Within r2SCAN, In₂PAs in P3m1 is found to have a bulk modulus of 63 GPa. Within PBEsol, Ca₃GeSe₄ in Pm3̄m is found to have a bulk modulus of 54 GPa. GdRuNiSi₂ in I4̄m2 was studied in SevenNet-l3i5 (machine-learned potential), where its bulk modulus equals 138 GPa. Li₂NiIn in F4̄3m was studied in MACE-MPA-0 (machine-learned potential), where its bulk modulus equals 55 GPa. Within Tersoff (force field), diamond-cubic Si in Fd-3m (at 8 GPa) is found to have a bulk modulus of 131 GPa. As measured, Si (Fd-3m) at ambient pressure has a bulk modulus of 99 GPa (experimental reference value). Within SevenNet-l3i5 (machine-learned potential), MgHg₂ZnSe₄ in I4̄2m is found to have a bulk modulus of 45 GPa. Pd₃Fe in Pm3̄m (using the Ni₃Fe cell parameters) was studied in MACE-MPA-0 (machine-learned potential), where its bulk modulus equals 609 GPa. As measured, Pd3Fe (atomically ordered cubic (Cu3Au type), Pm-3m) has a bulk modulus of 188 GPa (single crystal, high-pressure single-crystal neutron diffraction). Ruddlesden-Popper Sr2TiO4 in I4/mmm was studied in WC, where its bulk modulus equals 140 GPa. Within PBE+D3(BJ), Au in Fm-3m is found to have a bulk modulus of 165 GPa. As measured, it has a bulk modulus of 171 GPa (fcc, 298 K, from elastic constants). Pb₄Sn₃Se₇ in R3m was studied in MACE-MPA-0 (machine-learned potential), where its bulk modulus equals 45 GPa. BaCaTi₂O₆ in P4mm was studied in rigid-ion Morse (force field) (remark: doubtful: it relaxed to a cell whose proportions differ from the given one's by over 8%), where its bulk modulus equals 169 GPa. Within PBEsol, indium bismuthide (InBi) in R3̄m is found to have a bulk modulus of 50 GPa. Zr₃NbO₈ in R3̄m was studied in SevenNet-0 (machine-learned potential), where its bulk modulus equals 218 GPa. Within PW91, AuZn₃ in Pm3̄m is found to have a bulk modulus of 137 GPa. Within PET-OMat-S (machine-learned potential), TiVO₄ in Pc is found to have a bulk modulus of 172 GPa. Within r2SCAN+SOC, Ba₂SnTiO₆ in Fm3̄m (under 3 GPa) is found to have a bulk modulus of 183 GPa.